Sr5PbSe6 (P-31m) / PET-MAD-S 1.6 (machine-learned potential) / atomic volume 31.0 Å³/atom
AgTiPt$_6$ (No. 123) / GGA-PBEsol / atomic volume 15.0 Å³/atom
NiAs-type PtSn / PET-OMat-S (machine-learned potential) / atomic volume 20.8 Å³/atom [observed: volume 19.91 Å³/atom (diffraction)]
magnesium boronitride (No. 194) / GGA-PBEsol / atomic volume 12.4 Å³/atom [observed: volume 12.46 Å³/atom (diffraction)]